How well do first-principles methods describe EuPtSi3 (I4mm)?

### Net moment
| source | value | notes |
|---|---|---|
| lab | 1.36 μB | saturation moment per atom, tetragonal BaNiSn3-type, single crystal, in a saturating field, 2 K, magnetization |
| GGA-PBE | 0 μB/atom | calculated |